Calculated properties

Crystal & Space group & Case & Theory & Remark & Result & observed \\
\hline
Cr3RhN & Pm-3m & - & GGA-PBE & - & formation energy from the elements -0.27 eV/atom & - \\
Li2Sr3CuP3 & P-62m & - & HSE06 hybrid DFT & - & calculated minimum direct band gap 1.28 eV & - \\
Cs2Co3Cl8 & Cmmm & - & r2SCAN+U+rVV10 & - & atomic volume 23.5 A^3/atom & - \\
calcium metaborate (CaB$_2$O$_4$) & No. 41 & - & r2SCAN meta-GGA & - & density ρ 2.72 g/cm³; energy above the lowest-energy combination of other phases 27 meV per atom; cohesive energy E$_c$ 6.60 eV/atom & CaB2O4 (calciborite, Pccn): density 2.87 g/cm³ (single crystal, X-ray density, X-ray diffraction) \\
SnBaAg$_2$Se$_4$ & No. 23 & - & r2SCAN meta-GGA & - & density ρ 5.71 g/cm³; energy above the lowest-energy combination of other phases -33 meV per atom; cohesive energy E$_c$ 3.52 eV/atom & density 5.88 g/cm³ (orthorhombic, X-ray density) \\
CeZnF6 & Fm-3m & - & r2SCAN+U & - & formation energy from the elements -3.42 eV/atom & - \\
CaPuF6 & Amm2 & - & r2SCAN meta-GGA & the magnetic order is undecided & magnetization M 0.50 Bohr magnetons per atom & - \\
Li3Cr5Te8 & R-3m & - & GGA-PBE & - & density ρ 5.76 g/cm³; energy above the lowest-energy combination of other phases 75 meV per atom; cohesive energy E$_c$ 3.16 eV/atom; N(E$_F$) 0.26 per eV per atom & - \\
Nb$_3$TaYN$_5$ & No. 166 & - & r2SCAN meta-GGA & - & atomic volume 11.3 A^3/atom & - \\
tellurium(IV) fluoride (TeF$_4$) & No. 19 & - & r2SCAN+rVV10 & - & atomic volume 15.7 A^3/atom & volume 16.07 Å³/atom (diffraction) \\
HfMgLi$_2$O$_4$ & No. 10 & - & HSE06 hybrid DFT & - & calculated E$_g$ 5.60 eV & - \\
K$_5$RbO$_3$ & No. 119 & - & r2SCAN meta-GGA & - & atomic volume 22.4 A^3/atom & - \\
ordered Cs$_{0.5}$Li$_{0.5}$FeS$_2$ & No. 8 & - & r2SCAN meta-GGA & - & density ρ 2.77 g/cm³; energy above the lowest-energy combination of other phases 107 meV per atom; cohesive energy E$_c$ 3.83 eV/atom & - \\
SrCa2Mn6N6 & R-3 & - & r2SCAN+rVV10 & - & magnetization M 0.00 Bohr magnetons per atom & - \\
MgSc$_2$C & No. 164 & - & r2SCAN meta-GGA & - & shear modulus μ 42 GPa; modulus of elasticity 104 GPa & - \\
Bi$_2$Ba$_4$I & No. 122 & - & r2SCAN meta-GGA & - & formation energy from the elements -1.30 eV/atom & - \\
Be2B2O5 & C2/c & - & r2SCAN meta-GGA & - & atomic volume 9.4 A^3/atom & - \\
CuZrSi$_2$ & No. 129 & - & r2SCAN meta-GGA & - & atomic volume 15.5 A^3/atom & - \\
HgSrF$_4$ & No. 26 & - & r2SCAN+rVV10 & - & magnetization M 0.00 Bohr magnetons per atom & - \\
Cs2CuAuBr6 & I4/mmm & - & r2SCAN+rVV10 & - & formation energy from the elements -1.08 eV/atom & - \\
iron titanium trioxide (FeTiO$_3$) & No. 5 & - & r2SCAN+U & - & atomic volume 10.6 A^3/atom & FeTiO3 (R-3): volume 10.53 Å³/atom (diffraction) \\
H$_3$PO & No. 160 & - & r2SCAN+D4 & - & calculated minimum direct band gap 5.25 eV & - \\
VKCl$_3$ & No. 62 & - & r2SCAN+rVV10 & - & magnetization M 0.00 Bohr magnetons per atom & - \\
ordered Rb$_{0.5}$Na$_{2.5}$P & No. 71 & - & LAK & - & atomic volume 29.5 A^3/atom & - \\
beta-mercury tetraborate & - & - & HSE06 hybrid DFT & - & calculated minimum direct band gap 3.70 eV; bandgap calculated with spin–orbit coupling (SOC) 3.54 eV; density ρ 6.00 g/cm³; energy above the lowest-energy combination of other phases 65 meV per atom & - \\
yttrium selenide fluoride (YSeF) & No. 87 & - & r2SCAN meta-GGA & - & magnetization M 0.00 Bohr magnetons per atom & - \\
Mo$_{13}$Ba$_4$O$_{14}$N$_7$ & No. 123 & - & r2SCAN meta-GGA & - & density ρ 7.46 g/cm³; energy above the lowest-energy combination of other phases 32 meV per atom; cohesive energy E$_c$ 5.81 eV/atom; N(E$_F$) 0.37 per eV per atom & - \\
TcNdB$_2$O$_8$ & No. 2 & NM calculation & r2SCAN+rVV10 & - & bulk modulus B$_0$ 28 GPa & - \\
Cu$_2$K$_2$GeS$_4$ & No. 23 & - & HSE06 hybrid DFT & - & atomic volume 22.7 A^3/atom & - \\
TlTbF6 & Amm2 & - & r2SCAN+rVV10 & 4f levels left out & calculated E$_g$ 3.07 eV & - \\
CdBa$_2$B$_6$O$_{12}$ & No. 148 & - & r2SCAN meta-GGA & - & density ρ 4.18 g/cm³; energy above the lowest-energy combination of other phases -10 meV per atom; cohesive energy E$_c$ 6.34 eV/atom & - \\
AlNiSi & No. 216 & NM calculation & r2SCAN meta-GGA & - & formation energy from the elements -0.53 eV/atom & - \\